First-principles data

HSE predicts that orthorhombic zinc beryllium oxide Zn2BeO3 (Imm2, No. 44) has a computed smallest valence-to-conduction band separation at the same k-point of 3.60 eV. r²SCAN gives orthorhombic uranium cobalt silicide U3Co2Si7 (Cmmm, No. 65) an atomic volume of 16.4 Å³ per atom. r²SCAN predicts that Ruddlesden-Popper barium orthostannate has a modulus of rigidity of 56 GPa and a modulus of elasticity in tension of 143 GPa. r2SCAN+U gives trigonal CoAs2O6 (P-31m, No. 162) a site magnetic moment (max.) of 2.67 Bohr magnetons, a μ_0M of 0.00 T and an energy by which FM order is favored over the best competing order of -7 meV per magnetic atom. Experiment gives it an ordered moment of 2.66 μB (for Co, low-temperature neutron powder diffraction). r²SCAN predicts that tetragonal Sc-Hf-Sn compound ScHfSn (P4/nmm, No. 129) has a mass density of 8.12 g/cm³, a formation energy ΔE_cp relative to the most competing phases of 6 meV per atom, an E_coh per atom of 5.11 eV atom⁻¹ and a D(E_F) of 0.52 per eV per atom. r2SCAN+rVV10 predicts that orthorhombic GaCuSeS (I212121, No. 24) has an atomic volume of 19.9 Å³ per atom. r2SCAN, with independent particles predicts that beta-tungsten monoboride (Cmcm, No. 63) has an optical constant k of the film at 365 nm of 2.46 and an optical constant n of the film at a wavelength of 365 nm of 2.22. r2SCAN+rVV10, for the best-conducting or the mean polarisation gives orthorhombic palladium tin antimonide Pd3Sn2Sb (Cmcm, No. 63) a ħω_p of the lowest plasmon (most conductive polarisation or polarisation average) of 14.66 eV. HSE predicts that monoclinic magnesium thiocyanate (C2/m, No. 12) has a computed smallest valence-to-conduction band separation at the same k-point of 5.59 eV. HSE predicts that tetragonal tritin tetroxide (P42/mbc, No. 135) has a computed smallest valence-to-conduction band separation at the same k-point of 2.44 eV and a computed E_g (with SOC) of 2.35 eV. Experiment gives Sn3O4 (phase not stated) an optical gap of 2.62 eV (hydrothermally grown microspheres). perturbation theory (r2SCAN) gives rock-salt CdS (Fm-3m) an ε_∞ used in AMSET of 7.8. Boltzmann equation in r2SCAN predicts that monoclinic ordered BeSiSb1.5P0.5 (C2, No. 5) has a wave-like tunneling fraction of the lattice thermal conductivity at 300 K from the Boltzmann transport equation with r2SCAN of 0.05 %, a max/min LTC anisotropy at 300 K (DFT-r2SCAN + BTE) of 1.16, a worst-direction phonon thermal conductivity k_ph at 300 K (Boltzmann transport, r2SCAN) of 49.08 W/(m K), a r2SCAN average phonon linewidth-to-frequency ratio at 300 K of 0.3 % and a BTE-calculated mean phonon thermal conductivity κ_ph at 300 K using the r²SCAN functional of 52.93 W/(m K). r2SCAN+rVV10 predicts that orthorhombic tantalum vanadium oxide TaVO5 (Pnma, No. 62) has a modulus of rigidity of 45 GPa and a modulus of elasticity in tension of 121 GPa. HSE gives trigonal Ba3P6O6N8 (P-3, No. 147) a magnetic moment per atom of 0.00 μB/atom. r2SCAN+DMFT at 600 K with a fixed double counting, paramagnetic, from the conductivity under 0.5 eV predicts that LaFe2Al8 (Pbam) has a ħω_p (DMFT, σ(ω) integrated from 0 to 0.5 eV) of 3.24 eV. r2SCAN+U gives monoclinic manganese(II) arsenate (P21/c, No. 14) a computed smallest valence-to-conduction band separation at the same k-point of 2.39 eV.